compound & symmetry & case & functional & remark & mean atomic volume [Å³ per atom] & experimental value \\
\hline
SrNi5 & P6/mmm & - & PET-OMat-S (machine-learned potential) & - & 14.4 & - \\
monoclinic SiGe5N8 & Pm & -1% uniaxial deformation along [010] & DFT-PBEsol & - & 12.0 & - \\
monoclinic zinc indium aluminum oxide (Zn2InAl3O8) & Cm & -4.5% isotropic strain within the (100) plane & DFT-PBE & - & 10.2 & - \\
Pb2NbSnO6 & P4/mmm & - & DFT-PBEsol & - & 13.5 & - \\
LuYAl2O6 & R32 & at 1.5 GPa & DFT-r2SCAN & - & 9.9 & - \\
NaCrO2 & C2/m & at 8 GPa & MACE-MPA-0 (machine-learned potential) & doubtful & 10.3 & - \\
trigonal barium lead titanium oxide (Ba2PbTi3O9) & P-3m1 & - & MACE-MPA-0+D3(BJ) (machine-learned potential) & - & 12.7 & - \\
monoclinic hafnium tantalum telluride (HfTaTe4) & P2/m & - & rev-vdW-DF2 & - & 28.1 & - \\
orthorhombic GeO2 & Ima2 & - & SevenNet-l3i5 (machine-learned potential) & - & 20.1 & GeO2 (P42/mnm): volume = 9.26 Å³/atom (diffraction) \\
rhombohedral LaTaP2Br2 & R-3m & - & DFT-PBE & - & 24.9 & - \\
rhombohedral strontium nitride (Sr2N) & R-3m & +1.6% uniaxial deformation along [0001] & PET-OMAD-S (machine-learned potential) & - & 31.0 & - \\
monoclinic SiGe & Cm & -3% uniaxial deformation along [100] & Tersoff (force field) & - & 23.2 & - \\
ScInN2 & P4/mmm & - & LAK & - & 12.4 & - \\
PbFeCO2 & P4/mmm & - & SevenNet-0 (machine-learned potential) & - & 11.9 & - \\
hexagonal tantalum vanadium nitride (Ta2VN3) & P-62m & - & DFT-PBE & - & 10.8 & - \\
wurtzite AlSb & P6_3mc & - & PBEsol+D3 & - & 29.1 & AlSb (F-43m): volume = 28.86 Å³/atom (diffraction) \\
AgCu6In5 & P3m1 & at 4 GPa & MACE-MPA-0 (machine-learned potential) & - & 17.5 & - \\
trigonal Hf2SeTe3 & P3m1 & - & PBE+D3(BJ) & - & 27.9 & - \\
trigonal Ni2NBr & P3m1 & - & PET-OMat-S (machine-learned potential) & - & 14.4 & - \\
orthorhombic Na2Si2O5 & Ccc2 & - & DFT-PBE & - & 14.2 & Na2Si2O5 (P21/c): volume = 13.09 Å³/atom (diffraction) \\
Ge2HfTiO6 & Fm-3m & - & PET-OMAD-S (machine-learned potential) & - & 12.3 & - \\
orthorhombic hafnium tin oxide (HfSn3O8) & Pmmm & - & DFT-PBE & - & 12.7 & - \\
tetragonal intermetallic RuCoAl2 & P4/mmm & - & DFT-PBEsol & - & 12.3 & - \\
rhombohedral magnesium cadmium zinc oxide (Mg2CdZnO4) & R3m & under an applied pressure of 3 GPa & PET-OMat-S (machine-learned potential) & - & 10.6 & - \\
orthorhombic Ga2PAs & Pmn2_1 & -1% isotropic strain within the (001) plane & MACE-MPA-0 (machine-learned potential) & - & 21.9 & - \\
rhombohedral gallium aluminum phosphide (Ga3AlP4) & R3m & under an applied pressure of 3 GPa & GFN1-xTB (tight binding) & - & 21.3 & - \\
CdZn3O4 & Amm2 & +1% biaxial strain in the (001) plane & PET-OMAD-S (machine-learned potential) & - & 12.8 & - \\
Pb2SnTiO6 & R3m & - & MACE-MPA-0 (machine-learned potential) & - & 13.5 & - \\
CuPt-ordered Ga2AsSb & R3m & - & DFT-PBE & - & 26.9 & - \\
tetragonal gadolinium ruthenium germanide (GdRu2Ge2) & I4/mmm & - & DFT-r2SCAN & - & 17.9 & - \\
InP & P63/mmc & - & PET-MAD-S 1.6 (machine-learned potential) & - & 21.1 & InP (F-43m): volume = 25.27 Å³/atom (diffraction) \\
6H-ZnS & - & P63mc starting geometry & r2SCAN+D4 & - & 19.4 & ZnS (16-layer polytype, P63mc): volume = 19.78 Å³/atom (diffraction) \\